compound	symmetry	system	method	V/N [Å³/atom]	expt.
TiRuAl2	F-43m	-	DFT-PBEsol	14.2	-
Mg4RhAg	P4/mmm	-	DFT-r2SCAN	18.0	-
SbGa2NAs2	Imm2, No. 44	-	DFT (LDA)	20.3	-
TiSi2C3	P3m1	-	DFT-r2SCAN	11.2	-
Na3H2F	P-3m1, No. 164	-	DFT-r2SCAN	13.1	-
CdZn5O6	Pmm2, No. 25	-	DFT-PBEsol	12.4	-
W2N	P63/mmc, No. 194	-	DFT-HSE06	12.0	-
Li2VI3F	Immm, No. 71	-	PET-OMat-S (machine-learned potential)	27.5	-
TiV2Ga3	Cmmm, No. 65	uniaxial [010] strain of +2.4%	DFT-PBEsol	14.1	-
AlBN2	Pmc21	at 4 GPa	DFT (LDA)	7.8	-
NaCl-type GaTe	-	-	PET-OMat-S (machine-learned potential)	26.0	GaTe (C2/m): volume = 29.94 Å³/atom (diffraction)
In3BN3P	P3m1, No. 156	+2% (11-20) biaxial strain	N12	14.9	-